DFT results

compound; space group; case; functional; remark; result; experiment
BeNi; Pm3̄m, #221; under biaxial strain of +1.6% in the (001) plane, other dimensions fixed; PET-MAD-S 1.6 (machine-learned potential); -; minimum optical phonon frequency ω_min at the Γ point (imaginary modes negative) 470.3 cm-1; -
gamma-Si3N4; Fd-3m; +1.2% biaxial strain in the (001) plane; HSE06@PBE; -; theoretical band gap 4.48 eV; unstrained Si3N4 (Fd-3m): band gap = 4.85 eV (powder, soft X-ray emission and absorption)
BaCaMg4As4; P2/m; -0.8% biaxial strain in the (001) plane; PBEsol; doubtful; "average high-frequency dielectric constant 9.399; direction-averaged n(0) 3.066"; -
MnP₂V; P3̄m1, #164; -; PBEsol; -; magnetic moment per atom 0.39 μB/atom; -
GeHfO₄; Cmmm, #65; -; PBEsol; -; electron effective mass 0.32 m₀; -
BN₂Sc; Amm2, #38; -; PBE; -; electronic DOS in a window of about ±0.4 eV centered on the Fermi energy 0.042 states/eV per atom; -
rutile-type nickel fluoride; -; under biaxial strain of +2.4% in the (001) plane, other dimensions fixed; PET-OMat-S (machine-learned potential); -; "E(ε) − E(0) 9.006 meV atom⁻¹; avg. in-plane stress (+ = tension) 4.855 GPa"; -
TiVZn₆; P4/mmm, #123; uniaxial [110] strain of +1.5%; r2SCAN; -; V/N 14.1 Å^3/atom; -
InMnO₄Sr; I4mm, #107; -; r2SCAN; not the ground state; formation energy per atom -2.14 eV per atom; -
Sc2Sb2SeTe5; Pm; -; PBE+D3(BJ); -; V/N 29.1 Å^3/atom; -
AlCoMnTa; F4̄3m, #216; -; PBE; -; minimum optical phonon frequency ω_min at the Γ point (imaginary modes negative) 199.0 cm-1; -
AgCo₂Cu; P6̄m2, #187; -; PBEsol; -; "stiffness matrix element C12 160.1 GPa; stiffness matrix element C13 94.74 GPa; stiffness matrix element C33 271.6 GPa; stiffness matrix element C44 51.35 GPa; maximum spin magnetic moment on a single atom 1.646 μ_B; directionally averaged bare plasma frequency 6.341 eV"; -